Cu2ScInW4O16 in C2 by SevenNet-0+D3(BJ) (machine-learned potential) → atomic volume 11.8 Å³ per atom
ordered Mg₀.₅Cd₀.₅O in Pmmn by r2SCAN meta-GGA → atomic volume 11.3 Å³ per atom
SrSnO₃ in R3̄ by DFT (PBEsol) → atomic volume 14.6 Å³ per atom; vs experiment: SrSnO3 (Pnma): volume = 13.13 Å³/atom (diffraction)
BePbS2 in C2/m by r2SCAN meta-GGA (remark: doubtful: it relaxed to a cell whose proportions differ from the given one's by over 8%) → atomic volume 22.9 Å³ per atom
SbB₃N₄ in P4̄m2 by r2SCAN meta-GGA → atomic volume 8.2 Å³ per atom
Rh₂Ga₂Sn in P3̄m1 by PET-OMat-S (machine-learned potential) → atomic volume 17.6 Å³ per atom
Pd3PtAg2S6 in P-3m1 by MACE-MPA-0 (machine-learned potential) → atomic volume 19.3 Å³ per atom
CdHgZnS₃ in Imm2 by DFT (PBEsol) → atomic volume 22.9 Å³ per atom